Computed values

Task: estimate the r²SCAN+rVV10 result for AgPS (space group Pnma).
Answer: volume 20.4 Å³/atom

Q: What does r²SCANh give for Zr3TiO8 (space group I-42m)?
A: The volume is 11.0 Å³/atom.

Q: What does HSE06 give for PbNb2O6 (space group C2/c)?
A: The volume is 13.2 Å³/atom.
As measured, PbNb2O6 (R3m) has a volume of 13.62 Å³/atom (diffraction).

Task: estimate the r2SCAN result for Ag<sub>2</sub>MgSiSe<sub>4</sub> (space group I-4).
Answer: volume 25.1 Å³/atom

Q: What does r2SCAN give for Bi24Sb2O41 (space group P222)?
A: The volume is 16.5 Å³/atom.

Task: estimate the r2SCAN result for CaCu<sub>9</sub>Ga<sub>4</sub> (space group I4/mcm).
Answer: volume 14.1 Å³/atom

Q: What does r²SCAN+rVV10 give for Sc4Bi3Se (space group P4/mmm)?
A: The volume is 25.2 Å³/atom.

Task: estimate the HSE06 result for Sr<sub>9</sub>Sn<sub>3</sub>N<sub>2</sub> (space group P-3m1).
Answer: volume 31.4 Å³/atom